Calculated properties

Q: What does LDA give for Cs$_2$KRbCa$_4$Sb$_4$ [I4mm, no. 107] (-1.5% uniaxial strain parallel to [100])?
A: The V/N is 38.3 Å³ per atom.

Q: What does LDA give for CaMg$_2$Bi$_2$ [P$\bar{3}$m1, no. 164] (under biaxial strain of -1.5% in the (0001) plane)?
A: The V/N is 28.0 Å³ per atom.
In experiments on unstrained CaMg2Bi2 (P-3m1), the volume is 29.57 Å³/atom (173 K, diffraction).